Computed values

According to DD-RSH-CAM, Nb8Cu2O21 (C2/m) has a calculated largest gap near EF of 3.281 eV and a calculated energy gap between occupied and unoccupied states of 3.281 eV. Measurements on it find a band gap of 1.65 eV (powder, UV-vis diffuse reflectance).
According to hybrid DFT (HSE06), Zn4Pd2Pt3(11-20) (P-3m1) (8.5 Å thick) has a work function of 4.82 eV.
According to DFT (r2SCAN), GaAuS2 (Cc) has an atomic volume of 21.9 Å³/atom.
At the SevenNet-0 (machine-learned potential) level, TlPbCsBr6 (P312) (remark: without LO-TO splitting) shows a highest-frequency Γ mode without LO–TO splitting of 127 1/cm.
At the DFT (r2SCAN) level, IrMnLiO6(11-20) (P312) (10.0 Å thick) shows a VBM depth below vacuum of 6.85 eV.
At the DFT (PBEsol) level, a K_Na center in Au3LiNa2 (P63/mmc) (1 in every 12 substituted) shows a substitution energy E_sub of 0.46 eV.
At the r²SCAN+rVV10 level, a S_Te center in PtHfSe2Te2 (P-3m1) (1 in every 8 substituted) shows an a-axis lattice constant of 3.805 Å, a lattice parameter c of 12.04 Å, an average bond length at the dopant site (3 nearest neighbors) of 2.515 Å and a change in average atomic volume of -1.045 %.
According to mBEEF, a neutral Sc vacancy in YScAsSe (R3m) (28-atom cell) has an average DOS within approximately ±0.4 eV of the Fermi level of 0.423 states/eV per atom.
According to DFT (r2SCAN), an Al_Cu^{0} center in Al2CuIr (Cmme) (pure-element reservoirs, 32-atom supercell) has a ΔEf of 1.41 eV.
According to hybrid DFT (HSE06), a Se_S center in CrKS2O8 (P-3) (1 in every 6 substituted) has an a-axis lattice constant of 4.830 Å, a lattice parameter c of 8.298 Å, an average bond length at the dopant site (4 nearest neighbors) of 1.633 Å and a change in average atomic volume of 1.865 %.
At the rVV10 level, CrAlSe3 (P21/m) shows a Hill shear modulus of 14.53 GPa, a Hill Young's modulus EH of 37.62 GPa, a largest atomic spin magnetic moment of 2.936 Bohr magnetons and a VRH Poisson's ratio of 0.294.
According to hybrid DFT (HSE06), a Cd_In center (6-fold site) in Sn3In7 (P63mc) (1 in every 28 substituted) has an average DOS within approximately ±0.4 eV of the Fermi level of 0.462 states/eV per atom.
According to DFT (r2SCAN), a neutral Se vacancy (site 1 of 4) in a sheet of In7GaSe8 (32-atom cell) (remark: doubtful) has a VBM depth below vacuum of 5.53 eV.
According to HSE12s, Cd4SSe3(010) (C2/m) (7.9 Å thick) has a calculated minimum direct energy gap of 0.950 eV.
According to DFT (r2SCAN), Al2AgZr2(100) (P4/mbm) (16.6 Å thick) has a mean nearest-neighbour distance of 2.689 Å, a z_max − z_min of the slab's atomic positions of 15.53 Å and a minimum interatomic distance of 2.557 Å.
At the sX-LDA level, a La_Sr center in double perovskite NbCoSr2O6 (Fm-3m) (1 in every 8 substituted) (remark: doubtful: the cells may be in different spin or electronic states, so their differences needn't come from the stated change) shows a calculated largest gap near EF of 1.391 eV, a calculated energy gap between occupied and unoccupied states of 1.391 eV and a cell spin magnetic moment of 15 Bohr magnetons.
At the hybrid DFT (HSE06) level, IrSiTe (P21/c) (remark: doubtful: it includes the strain energy of another functional's geometry) shows a ΔEf of -0.67 eV/atom.
According to hybrid DFT (HSE06), a V_Rh^{0} center (next to 2 Pt and 10 Rh) in PtRh5 (P-62m) (supercell size: 36 atoms) has an average DOS within approximately ±0.4 eV of the Fermi level of 1.284 states/eV per atom.
At the r²SCAN+rVV10 level, a Fe_Cu center in Sn4Cu2Ni (R-3m) (1 in every 8 substituted) (remark: doubtful: it includes the strain energy of another functional's geometry) shows a substitution energy E_sub of 0.30 eV.
At the hybrid DFT (HSE06) level, a (10-10)-oriented surface of CsMgI3 (cesium magnesium iodide) (P63/mmc) (21.1 Å thick) shows a calculated band gap of 4.29 eV. When bulk CsMgI3 (CsNiCl3 type, P63/mmc) is measured, the band gap is 4.8 eV (approximate value).
At the r²SCAN+SOC level, an O_i^{0} center in W4BaO12 (Im-3m) (supercell size: 34 atoms) shows an average DOS within approximately ±0.4 eV of the Fermi level of 0.362 states/eV per atom.
According to HISS, a Nb_Bi^{0} center in NbBiBa2O6 (I4/m) (supercell size: 40 atoms) (remark: doubtful) has a calculated largest gap near EF of 1.586 eV. Measurements on NbBiBa2O6 (double perovskite, R-3) find a band gap of 2.8 eV (film, 300 K, UV-vis-NIR absorption).
At the DFT (r2SCAN) level, a Rh_Pb center in galena (lead sulfide) (Fm-3m) (1 in every 16 substituted) shows a calculated energy gap between occupied and unoccupied states of 0.000 eV.
At the DFT (r2SCAN) level, Cd7ZnS2Se4Te2 (Imm2) shows a ΔEf of -0.68 eV/atom.
According to DFT (LDA), a neutral Se-on-Te antisite in Ge4S2SeTe (R3m) (32-atom cell, from the pure elements) (remark: doubtful: it includes the strain energy of another functional's geometry) has a ΔEf of -0.24 eV.
According to GAM, Sn2Ti (Fddd) (remark: doubtful: it includes the strain energy of another functional's geometry) has a ΔEf of -0.19 eV/atom.
According to hybrid DFT (HSE06), Cu2MgGeSe4(100) (I-42m) (14.3 Å thick) has a surface energy of 0.73 J/m2.
According to DFT (r2SCAN), YMg2Si2 (P2/m) has an a-axis lattice constant of 4.179 Å, a b-axis lattice constant of 4.165 Å and a lattice parameter c of 5.772 Å.
According to PET-OMAD-S (machine-learned potential), Sc5GeSeS4 (C2/m) has a bulk elastic modulus of 76 GPa.
According to DFT (r2SCAN), a Mn_Hg center in zinc-blende mercury telluride (1 in every 16 substituted) has an a-axis lattice constant of 6.556 Å, an average bond length at the dopant site (4 nearest neighbors) of 2.741 Å and a change in average atomic volume of -0.761 %.
At the DFT (PBEsol) level, Ni2NpGe2(100) (I4/mmm) (4.0 Å thick) (remark: not the ground state) shows an average DOS within approximately ±0.2 eV of the Fermi level of 1.790 states/eV per atom and a spin polarization P close to the Fermi level of 58.26 %.
At the DFT (PBEsol) level, a W_Mg center in calcium titanate-type magnesium aluminate (1 in every 6 substituted) shows a cell spin magnetic moment of 2 Bohr magnetons and a largest atomic spin magnetic moment of 1.050 Bohr magnetons.